Simulation summary

compound  space group  case  experiment  theory  remark  top optical phonon [cm⁻¹]
CaZnTe2  R-3m  -  -  vdW-DF-cx  without LO-TO splitting  203
SnGeSi2O8  Pmmm  -  -  MACE-MPA-0 (machine-learned potential)  without LO-TO splitting  883
TaNbP2  Imm2  -  -  PET-OMat-S+D3(BJ) (machine-learned potential)  without LO-TO splitting  398
stibiocolumbite (SbNbO4)  -  +1% biaxial strain in the (001) plane, other dimensions held  -  DFT-PBEsol  without LO-TO splitting  879
AlBN2  P3m1  -0.8% biaxial strain in the (0001) plane  -  DFT-PBEsol  without LO-TO splitting  1022
Sr3SeTe2  P-6m2  -  -  PET-OMat-S (machine-learned potential)  without LO-TO splitting  166
WMoS3Se  P3m1  -3% uniaxial strain along [0001]  -  PBE+D3(BJ)  without LO-TO splitting  464
In5PAs4  I-4  -1% biaxial strain in the (001) plane  -  DFT-PBEsol  without LO-TO splitting  308
Na2Au2TeSe  P4mm  at 1.5 GPa  -  DFT (r2SCAN)  without LO-TO splitting  182
MgCdZn2O4  Amm2  +1.6% uniaxial strain along [010]  -  DFT-PBEsol  without LO-TO splitting  577
MgLi2  Fd-3m  +2% biaxial strain in the (001) plane, other dimensions held  -  MEAM (force field)  without LO-TO splitting  397
TaNbN2  P-3m1  -  -  SevenNet-0 (machine-learned potential)  without LO-TO splitting  555
Cd4SSeTe2  Pm  -3% biaxial strain in the (001) plane  -  Stillinger-Weber (force field)  without LO-TO splitting  346
Ti4IrAu3  P4/mmm  -  -  MACE-MPA-0 (machine-learned potential)  without LO-TO splitting  228
TaNb5As2P4  Imm2  -  -  SevenNet-l3i5 (machine-learned potential)  without LO-TO splitting  344
Rb4PBr  P-6m2  -  -  PET-MAD-S 1.6 (machine-learned potential)  without LO-TO splitting  153
PbSnZr2O6  P4/mmm  -  -  MACE-MPA-0 (machine-learned potential)  without LO-TO splitting  736
CuAl5  P-3m1  -4.5% uniaxial strain along [0001], other dimensions held  -  EAM (force field)  without LO-TO splitting  322
rock salt NaBr  -  -  NaBr (Fm-3m): highest zone-centre phonon = 135 cm⁻¹ (film, far-infrared transmission)  SevenNet-0 (machine-learned potential)  without LO-TO splitting  119
Zr2SnTiO8  I-42m  -  -  DFT (r2SCAN)  without LO-TO splitting  731
MgZn2Te3  Cm  +2% uniaxial strain along [100]  -  DFT-PBEsol  without LO-TO splitting  280
Ti2CdPb  Pmmm  -0.75% biaxial strain in the (001) plane  -  PET-OMAD-S (machine-learned potential)  without LO-TO splitting  221
LiCaGaAs2  P3m1  -2.4% biaxial strain in the (0001) plane  -  PBE+D3  without LO-TO splitting  403
BaPbZr2O6  Pmm2  -2% biaxial strain in the (001) plane  -  DFT-PBEsol  without LO-TO splitting  757